Experimentally, CuS4V2 (Fd-3m) has a band gap of 0 eV (spinel, a metal, no gap). We ran HSE06+D3 on thiospinel CuS$_4$V$_2$ and found that its computed band gap is 0.00 eV.

When sodium metaborate (NaBO$_2$) [R$\bar{3}$c] is calculated with HSEsol, the computed band gap is 5.94 eV.

We ran vdW-DF2 on chromium(II) orthosilicate (Cr$_2$SiO$_4$) [Fddd] and found that its computed band gap is 1.78 eV.

We ran BEEF-vdW on B$_{11}$Ba$_4$FO$_{20}$ [Cmc2$_1$] and found that its computed band gap is 5.01 eV.

Measurements on OsS2 (Pa-3) find an optical gap of 2.0 eV (298 K). When erlichmanite (osmium disulfide) is calculated with PBEsol, the computed band gap is 0.00 eV.

In experiments on Cs2AgBiCl6 (Fm-3m), the band gap is 2.77 eV (cubic double perovskite, powder, optical absorption). When Cs2AgBiCl6 double perovskite [Fm-3m] (on the r2SCAN+rVV10 structure) is calculated with DD-r2SCANH with spin-orbit coupling, the computed band gap is 3.20 eV.

When CsO6ScSe2 (Pnma) is measured, the optical gap is 5.2 eV (298 K, UV-vis diffuse reflectance). We ran r2SCAN+D4 on CsO$_6$ScSe$_2$ [Pnma] and found that its computed band gap is 4.76 eV.

We ran r2SCAN0 on Ca3ZrSi2O9 [P21/c] and found that its computed band gap is 7.54 eV.

In experiments on V2O5 (Pmmn), the band gap is 2.23 eV. When α-V2O5 [Pmmn] (on the r2SCAN+rVV10 structure) is calculated with HSE06 with spin-orbit coupling, the computed band gap is 3.26 eV.

Measurements on Hg3K2S8Sn2 (Aea2) find a band gap of 2.39 eV (α, orthorhombic). We ran CAM-B3LYP on alpha-Hg$_3$K$_2$S$_8$Sn$_2$ (on the r2SCAN+rVV10 structure) and found that its computed band gap is 4.71 eV.

We ran G0W0@r2SCAN with spin-orbit coupling on ilmenite nickel titanium oxide (on the r2SCAN+U structure) and found that its computed band gap is 3.69 eV.

Experiment gives AgBr (Fm-3m) a band gap of 2.5 eV (powder, UV-vis diffuse reflectance). We ran r²SCAN on B1 silver(I) bromide and found that its computed band gap is 1.23 eV.

As measured, Pb2V2O5(SeO3)2 (triclinic) has a band gap of 2.39 eV. When Pb2V2O5(SeO3)2 [P-1] (on the r2SCAN structure) is calculated with HSE06, the computed band gap is 3.66 eV.

When LiO$_8$W$_2$Yb [P2/c] is calculated with r2SCANh, the computed band gap is 3.18 eV.

As measured, Hg3Se4Tl2 (C2/c) has an optical gap of 1.57 eV (at an unstated temperature). We ran HSE06 on Hg$_3$Se$_4$Tl$_2$ [C2/c] (on the r2SCAN+rVV10 structure) and found that its computed band gap is 1.77 eV.

Experimentally, SrB6 (Pm-3m) has a band gap of 1.0 eV (cubic hexaboride (CaB6 type), 20 K, ARPES). When strontium hexaboride (SrB$_6$) [Pm$\bar{3}$m] is calculated with BEEF-vdW, the computed band gap is 0.00 eV.

As measured, ClInS4Sb2 (C2/m) has a band gap of 1.8 eV (UV-vis diffuse reflectance). We ran AM05 on ClInS$_4$Sb$_2$ [C2/m] and found that its computed band gap is 1.54 eV.

When CsYHgSe3 (Cmcm) is measured, the optical gap is 2.54 eV (orthorhombic, single crystal, (001) face). We ran r2SCANh on CsYHgSe3 [Cmcm] and found that its computed band gap is 2.42 eV.

When alpha-magnesium hydride [P4$_2$/mnm] is calculated with HSEsol, the computed band gap is 4.67 eV.

Experimentally, MnF2 (P42/mnm) has a band gap of 9.0 eV (rutile). When rutile-type manganese difluoride is calculated with HSE06+D3 (remark: D3 may have made this false), the computed band gap is 4.82 eV.

When Ba$_3$Dy$_2$P$_4$S$_{16}$ [Pbcn] (on the r2SCAN structure) is calculated with G0W0@HSE06 (remark: 4f levels left out), the computed band gap is 4.35 eV.

Experiment gives InSb2Se4Br (C2/m) a band gap of 1.35 eV (UV-vis diffuse reflectance). We ran an optimally tuned hybrid with spin-orbit coupling on InSb2Se4Br [C2/m] (on the r2SCAN+rVV10 structure) and found that its computed band gap is 1.52 eV.

In experiments on Cs2TeI6 (Fm-3m), the optical gap is 1.59 eV (UV-vis reflectance). When vacancy-ordered double perovskite cesium hexaiodotellurate is calculated with PBE, the computed band gap is 1.42 eV.

Experimentally, BeAl2O4 (Pnma) has a band gap of 9.0 eV (chrysoberyl, single crystal). We ran PBE0 on olivine-type beryllium aluminum oxide (on the r2SCAN structure) and found that its computed band gap is 9.08 eV.